First-principles data

| compound | space group | system | method | remark | result | expt. |
|---|---|---|---|---|---|---|
| CuNb7 | P4/mmm | lattice parameters set to Nb7Au values | r2SCAN+SOC | doubtful: the average over energy may be far from the value at the Fermi level itself, and can even change the other way | density of states N(E) averaged over approximately EF ± 0.2 eV 1.012 states/eV per atom | - |
| Na2KAt3 | P-3m1 | - | DFT-r2SCAN | - | volume 40.4 Å³ per atom | - |
| LaAg2Ca | Fm-3m | - | DFT-PBEsol | without LO-TO splitting | highest phonon wavenumber at q = 0 (without LO–TO splitting) 168 cm^-1 | - |
| In3GaAl2N6 | P3m1 | +1.2% biaxial strain in the (0001) plane | PET-OMAD-S (machine-learned potential) | - | softest optical mode frequency at q = 0 (negative if unstable) 53.38 cm^-1 | - |
| VMoTi2N4 | P3m1 | - | DFT-HSE06 | doubtful | E_f -1.19 eV/atom | - |
| ZrSn2 | Cmcm | - | DFT-r2SCAN | - | softest optical mode frequency at q = 0 (negative if unstable) 70.06 cm^-1 | - |
| V2AlC | R-3m | - | DFT-PBEsol | - | electron-phonon resistivity at 300 K 31.9 μΩ-cm | V2AlC (P63/mmc): resistivity = 25 μΩ cm (300 K) |
| Ge3SeS5 | P3m1 | - | r2SCAN+D3(BJ) | - | volume 20.2 Å³ per atom | - |